Calculated properties

crystal & symmetry & case & observed & theory & remark & volume [Å3/atom] \\
\hline
tetragonal B$_3$P$_2$As & I$\bar{4}$m2 & -1% strain applied along the [100] axis & - & GFN1-xTB (tight binding) & - & 12.2 \\
trigonal Mg$_5$HgTe$_6$ & P3m1 & - & - & DFT-LDA & doubtful & 32.4 \\
anatase titanium(IV) oxide & - & (110) biaxial strain, ε = -3% & unstrained TiO2 (I41/amd): volume = 12.01 Å³/atom (diffraction) & r²SCAN+rVV10 & - & 11.1 \\
orthorhombic ordered TlGaSe$_{0.5}$Te$_{1.5}$ & Fmm2 & (100) biaxial strain, ε = +2% & - & GGA-PBEsol & - & 29.3 \\
rhombohedral LiNbS$_3$ & R3c & (0001) biaxial strain, ε = -4.5% & - & r2SCAN meta-GGA & - & 18.4 \\
monoclinic Pt$_3$NiGeSi$_3$ & Pm & (001) biaxial strain, ε = -1.6% & - & MACE-MPA-0 (machine-learned potential) & - & 14.7 \\
hexagonal TiS (titanium monosulphide) & P6$_3$/mmc & - & volume = 15.18 Å³/atom (diffraction) & SevenNet-0 (machine-learned potential) & - & 14.9 \\
tetragonal Pt$_2$CuIn & P4/mmm & -2% strain applied along the [100] axis & - & PET-OMat-S (machine-learned potential) & - & 15.8 \\
rhombohedral In$_6$AlP$_4$As$_3$ & R3m & - & - & GGA-PBEsol & - & 25.8 \\
CsCl-type YCu & - & - & - & DFT-LDA & - & 19.4 \\
rhombohedral ordered InTe$_{0.5}$Se$_{0.5}$ & R3m & (0001) biaxial strain, ε = -4.5% & - & PBE+D3(BJ) & - & 30.2 \\
orthorhombic AgBiI$_4$ (silver tetraiodobismuthate) & Imma & - & - & GGA-PBE & - & 42.5 \\
Zn3MoN4 & Pmc21 & - & Zn3MoN4 (Pmn21): volume = 12.33 Å³/atom (295 K, diffraction) & GGA-PBEsol & - & 12.3 \\
rhombohedral MgMn$_4$O$_8$ & R$\bar{3}$m & - & - & GGA-PBEsol & - & 10.3 \\
cubic perovskite KNiF3 & Pm-3m & - & - & GGA-PBE & - & 13.4 \\
trigonal ordered Sn$_{0.5}$Si$_{1.5}$Ge$_3$Pb & P31m & - & - & GGA-PBEsol & - & 25.6 \\
CsNiCl3-type cesium cadmium tribromide & - & - & CsCdBr3 (P63mc): volume = 34.87 Å³/atom (293 K, diffraction) & PBE+D3(BJ) & - & 34.7 \\
trigonal Te & P3121 & -1% biaxial strain in the (10-10) plane & unstrained Te (P3121): volume = 33.94 Å³/atom (diffraction) & DFT-LDA & - & 31.9 \\
trigonal In$_2$Al$_5$BN$_8$ & P3m1 & - & - & GGA-PBE & - & 11.3 \\
HfTiTaN3 & P-3m1 & -0.75% biaxial strain in the (0001) plane & - & DFT-LDA & - & 10.1 \\
Ta2WMoS8 & Pmm2 & - & - & r²SCAN+D3(BJ) & - & 18.7 \\
Ba3ZrTi2O9 & P4mm & at 15 GPa & - & GGA-PBEsol & - & 12.3 \\
tetragonal CuSn$_3$O$_4$ & P4mm & - & - & PBE+D3(BJ) & - & 16.4 \\
rhombohedral ordered Ta$_{0.5}$Nb$_{1.5}$CN & R$\bar{3}$m & (0001) biaxial strain, ε = -0.8% & - & MACE-MPA-0 (machine-learned potential) & - & 11.1 \\